Simulation summary

Task: estimate the DFT-HSE06 result for SnCaN2 (#29).
Answer: calculated bandgap 2.14 eV
When SnCaN2 (R-3m) is measured, the band gap is 2.3 eV (UV-vis diffuse reflectance).

Q: What does Boltzmann equation in r2SCAN give for yttrium molybdate (#15) (temperature: 300)?
A: The Tr(κL)/3 at 300 K from DFT (r2SCAN) and the Boltzmann transport equation is 1.31 W/mK, the lowest principal lattice thermal conductivity at 300 K from the phonon Boltzmann equation with r2SCAN force constants is 1.22 W/mK, the lattice thermal conductivity anisotropy ratio κ_max/κ_min at 300 K (BTE, r2SCAN) is 1.16, the mode-averaged phonon linewidth normalized by frequency at 300 K with the r2SCAN meta-GGA is 4.5 % and the Wigner coherence term as a fraction of the total lattice thermal conductivity at 300 K (r2SCAN, Boltzmann transport) is 42.40 %.

Q: What does DFT-r2SCAN give for BAsO3 (#9)?
A: The E_form is -1.88 eV/atom.

Task: estimate the G0W0 from r2SCAN result for AlBiSe2 (#166).
Answer: G0W0 electron lifetime at 2 eV 10.7 fs, electron λ_inel (2 eV, G₀W₀) 6.4 nm, electron λ_inel (5 eV, G₀W₀) 4.2 nm, hot-hole lifetime at 2 eV (G0W0) 15.7 fs and hole λ_inel (2 eV, G₀W₀) 9.3 nm

Task: estimate the DFT-r2SCAN result for Tm4B6O15 (C2/c) (remark: 4f levels left out).
Answer: calculated bandgap 6.34 eV

Task: estimate the AMSET (on r2SCAN's bands) result for ZnKAs (#187) (wavelength: 630, thickness: 600, diameter: 10, bias: 0.5, gap: HSE06, bands: semilocal).
Answer: μe in the photodiode 627.9 cm²/Vs and mobility μp of holes in the photodiode material 93.3 cm²/Vs

Q: What does G0W0 from r2SCAN give for ZnGeTe2 (#156)?
A: The Nv*K* (holes, G_0W_0) is 5.0, the hole mass mh at the G_0W_0 level (min. over directions) is 0.38 m_e, the one-shot GW effective mass of holes in the heaviest direction is 0.94 m_e, the assured G₀W₀ valence-band complexity factor is 5.0 and the assured hole DOS mass mdh from single-shot GW is 1.40 m_e.

Task: estimate the DFT-r2SCAN result for PtRb2 (#225).
Answer: E_form -0.02 eV/atom